Np₂CsF₇ (space group Amm2, orthorhombic) by r²SCAN+U => atomic volume 21 Å³ per atom
ScPd4Zn3 (space group R-3m) by r2SCAN => atomic volume 15 Å³ per atom
Zr₄GeSb₇ (space group Pm, monoclinic) by r2SCAN => atomic volume 24 Å³ per atom
NbRhAs (space group Pnma) by r2SCAN => atomic volume 15 Å³ per atom
titanium(II) telluride (space group I4₁md, tetragonal) by r2SCAN => atomic volume 21 Å³ per atom; vs experiment: TiTe (P63/mmc): volume 20.34 Å³/atom (diffraction)
Mg₂SrCs₃Cl₉ (space group P3̄m1, trigonal) by r²SCAN+rVV10 => atomic volume 28 Å³ per atom
AlIr₂NiZr₃Mg₂ (space group Amm2, orthorhombic) by r2SCAN => atomic volume 18 Å³ per atom
Ga₁₁Mn₄ (space group P1̄, triclinic) by r2SCAN => atomic volume 15 Å³ per atom
Al₃CuTi₆ (space group P2₁/m, monoclinic) by r2SCAN => atomic volume 16 Å³ per atom
Ba3SrSi2O8 (space group P-3m1) by r2SCAN => atomic volume 16 Å³ per atom
niobium trisulphide (space group P2₁/m, monoclinic) by r²SCAN+rVV10 => atomic volume 18 Å³ per atom
KCoO2 (space group I-42d) by r²SCAN+U => atomic volume 15 Å³ per atom; vs experiment: KCoO2 (P4/nmm): volume 14.36 Å³/atom (diffraction)
Pd₄La₂CaAs₄ (space group Pmmm, orthorhombic) by r2SCAN => atomic volume 21 Å³ per atom
Cr₂CsCl₆ (space group P3̄1m, trigonal) by r²SCAN+U+rVV10 => atomic volume 30 Å³ per atom
La2Pt3P (space group Fmmm) by r2SCAN => atomic volume 22 Å³ per atom
Sn₈AgSr₄ (space group Pmm2, orthorhombic) by r2SCAN => atomic volume 31 Å³ per atom